{"compound": "Cd4HgZnS6", "space_group": "P3m1, no. 156", "method": "HSE06", "volume [Å³/atom]": 24.6}
{"compound": "InGaAlPAs2", "space_group": "Cm, no. 8", "method": "MACE-MPA-0 (machine-learned potential)", "volume [Å³/atom]": 24.4}
{"compound": "Hf3Se3S2Te", "space_group": "P1", "method": "rev-vdW-DF2", "volume [Å³/atom]": 25.6}
{"compound": "B4PAsSb2", "space_group": "Pmm2, no. 25", "system": "at 3 GPa", "method": "PET-OMat-S (machine-learned potential)", "volume [Å³/atom]": 15.1}
{"compound": "LaAlSn", "space_group": "P-6m2, no. 187", "method": "PET-OMat-S (machine-learned potential)", "volume [Å³/atom]": 26.8}
{"compound": "CaPtSi2", "space_group": "P6_3/mmc, no. 194", "method": "r²SCAN", "volume [Å³/atom]": 18.7}
{"compound": "Na2CdGeTe2Se2", "space_group": "C2, no. 5", "method": "PBE0", "volume [Å³/atom]": 28.8}
{"compound": "MgBePb2As4", "space_group": "I-4, no. 82", "method": "rVV10", "volume [Å³/atom]": 27.4}
{"compound": "LaPtBiO6", "space_group": "P312", "method": "LDA", "volume [Å³/atom]": 14.1}
{"compound": "Li2Mg2InGaO6", "space_group": "C2, no. 5", "method": "MACE-MPA-0 (machine-learned potential)", "volume [Å³/atom]": 9.9}
{"compound": "Al5PSb4", "space_group": "R3m, no. 160", "system": "at 1.5 GPa", "method": "PET-OMAD-S+D3(BJ) (machine-learned potential)", "volume [Å³/atom]": 25.8}
{"compound": "In4AsP3", "space_group": "Pm-3m, no. 221", "system": "+1% uniaxial strain along [110]", "method": "GFN1-xTB (tight binding)", "volume [Å³/atom]": 19.9}
{"compound": "Pt4ZnCuAl2", "space_group": "Cmmm, no. 65", "method": "HSEsol", "volume [Å³/atom]": 13.7}
{"compound": "TaP", "space_group": "I41md", "system": "-0.8% uniaxial strain along [110]", "method": "PBEsol", "volume [Å³/atom]": 15.4}
{"compound": "orthorhombic nickel monosilicide", "space_group": "Pnma, no. 62", "method": "GFN1-xTB (tight binding)", "remark": "doubtful: it relaxed to a cell whose proportions differ from the given one's by over 8%", "volume [Å³/atom]": 13.9, "experiment": "volume = 12.09 Å³/atom (diffraction)"}
{"compound": "Cs3Ag3Sb2", "space_group": "R-3m, no. 166", "method": "LDA", "volume [Å³/atom]": 34.2}
{"compound": "CsBaIrH6", "space_group": "F-43m", "method": "rev-vdW-DF2", "volume [Å³/atom]": 16.3}
{"compound": "palladium (Pd)", "space_group": "R-3m, no. 166", "method": "WC", "volume [Å³/atom]": 14.7, "experiment": "Pd (Fm-3m): volume = 14.71 Å³/atom (diffraction)"}
{"compound": "Re2CoGa", "space_group": "F-43m, no. 216", "method": "SevenNet-l3i5 (machine-learned potential)", "volume [Å³/atom]": 14.0}
{"compound": "Ag2CuAl6", "space_group": "P-3m1, no. 164", "method": "r²SCAN", "volume [Å³/atom]": 17.5}
{"compound": "PtSiS3", "space_group": "C2/m, no. 12", "method": "SCAN+rVV10", "volume [Å³/atom]": 20.9}
{"compound": "CuHg2GaTe3S", "space_group": "Cm", "system": "+1.2% biaxial strain in the (001) plane", "method": "HSE06", "volume [Å³/atom]": 29.1}
{"compound": "Rb3KH4", "space_group": "Cmmm", "method": "r²SCAN", "volume [Å³/atom]": 26.0}
{"compound": "GePbCSn", "space_group": "Cc, no. 9", "system": "at 5 GPa", "method": "B3PW91", "volume [Å³/atom]": 21.6}
{"compound": "In2SnS", "space_group": "I-42d", "system": "+0.75% biaxial strain in the (001) plane", "method": "LDA", "volume [Å³/atom]": 29.7}
{"compound": "Ta4Mo3Pt", "space_group": "Pmmm, no. 47", "method": "SCAN+rVV10", "volume [Å³/atom]": 16.3}
{"compound": "SrZrP2O8", "space_group": "C2/m, no. 12", "method": "TM", "volume [Å³/atom]": 13.8}
{"compound": "Sc3SbSe2", "space_group": "Immm", "system": "at 0.5 GPa", "method": "LDA", "volume [Å³/atom]": 20.5}
{"compound": "silver tetrachloroaurate (AgAuCl4)", "space_group": "C2/c, no. 15", "system": "-2% biaxial strain in the (001) plane", "method": "r²SCAN+D3(BJ)", "volume [Å³/atom]": 23.9, "experiment": "unstrained AgAuCl4 (C2/c): volume = 24.88 Å³/atom (diffraction)"}
{"compound": "tin triphosphide (SnP3)", "space_group": "R-3m, no. 166", "method": "SevenNet-l3i5 (machine-learned potential)", "volume [Å³/atom]": 21.7, "experiment": "volume = 20.65 Å³/atom (diffraction)"}
{"compound": "KCaI2Br", "space_group": "P1", "method": "r²SCAN+rVV10", "volume [Å³/atom]": 40.9}
{"compound": "TaNbCo2Si2", "space_group": "P-4m2, no. 115", "method": "MACE-MPA-0 (machine-learned potential)", "volume [Å³/atom]": 15.2}